Calculated properties

[r2SCAN] As2BaHfO8 in No. 12: calculated min. direct gap = 4.94 eV, calculated band gap with SOC = 4.90 eV
[r2SCAN] FeZrTe in F-43m (remark: signs depend on the cell's orientation): r41^ion = 1.25 pm/V
[r2SCAN] GaIn7P8 in No. 216: m_h* (Fröhlich model) = 0.49 mₑ, Frohlich mass (electron) = 0.092 mₑ
[r2SCAN] Mg3N4SrTi in No. 8: specific heat at constant volume at 298 K = 0.635 J g⁻¹ K⁻¹
[r2SCAN+rVV10] Ba3OSb2 in No. 55, for T = 300 K: single-grain lattice thermal conductivity κ_l (a axis, 100 nm grain) = 0.87 W/(m·K), intragrain lattice thermal conductivity along b for a grain size of 100 nm = 0.69 W/(m·K), κ_L ∥ c (within one 100 nm grain) = 1.2 W/(m·K)
[r2SCAN] F7ScSn in No. 14: square root of the a-axis mean-square displacement of Sc at 298 K = 0.074 Å, root-mean-square displacement of scandium atoms along b at 298 K = 0.072 Å, √⟨u_c²⟩ of Sc at 298 K = 0.074 Å, square root of the a-axis mean-square displacement of Sn at 298 K = 0.071 Å, root-mean-square displacement of tin atoms along b at 298 K = 0.071 Å, √⟨u_c²⟩ of Sn at 298 K = 0.066 Å
[r2SCAN] Zr5AgSn3 in P63/mcm (remark: without LO-TO splitting): top zone-centre optical mode = 237 1/cm
[r2SCAN + SOC] B6Cs2H24LiY in No. 202, valence-band holes: highest power factor normalised by the relaxation time at 300 K = 18 ×10¹⁰ W/(m K² s), highest power factor normalised by the relaxation time at 600 K = 38 ×10¹⁰ W/(m K² s), highest power factor normalised by the relaxation time at 900 K = 50 ×10¹⁰ W/(m K² s)
[r2SCAN] Co4NiS8V in No. 160: mean vibrational frequency = 277 1/cm, Debye temperature Θ_D based on the mean phonon frequency ⟨ω⟩ = 532 K, max. phononic bandgap width = 76 1/cm, ZPE = 51.6 meV/atom, specific heat at constant volume at 298 K = 0.495 J g⁻¹ K⁻¹
[r2SCAN] Hf3O8Sn in No. 3: static k value = 19; vs expt.: Hf3O8Sn (alloy, Pbcn): static permittivity 13 (dielectric measurement)
[PBEsol + SOC] Nb2SnTa in No. 131: electron–phonon coupling constant λ = 1.36, Σλ_ν/λ for the three lowest phonon branches (ν = 1–3) = 31 %, superconducting T_c = 14 K, superconducting critical temperature T_c (anisotropic calculation) = 14 K, T_c^McMillan = 13 K, Allen-Dynes superconducting critical temperature = 15 K; vs expt.: Nb2SnTa (Pm-3n): superconducting temperature 16.4 K
[r2SCAN+rVV10] CaS8SrY4 in No. 160: specific heat at constant volume at 298 K = 0.436 J g⁻¹ K⁻¹
[r2SCAN] CCr3 in No. 62: dω/dP of the highest-frequency phonon = 5.3 cm-1/GPa, mode gamma of the highest-energy phonon = 1.44, minimum mode Grüneisen parameter γ_min (ω ≥ 50 cm-1) = 0.06, volumetric elastic modulus = 184 GPa
[r2SCAN+rVV10] TaCl4 in C2/m: shortest Ta–Cl bond length = 2.30 Å
[r2SCAN+rVV10 and r2SCAN] α-Bi2O2(SeO3) in Aem2: frequency of the most intense Raman mode = 817 1/cm, percentage share of the strongest Raman line in the spectrum's area = 14, Raman scattering efficiency of the most intense mode = 330 ×10⁻⁹ per cm per sr, Raman efficiency (total) = 2400 ×10⁻⁹ per cm per sr, average high-frequency dielectric constant ε_∞ = 4.78
[r2SCAN+rVV10] CeCl6Cs2 in No. 164: rms atomic displacement of cesium per Cartesian direction at 0 K = 0.052 Å, rms atomic displacement of cerium per Cartesian direction at 0 K = 0.040 Å, rms atomic displacement of chlorine per Cartesian direction at 0 K = 0.069 Å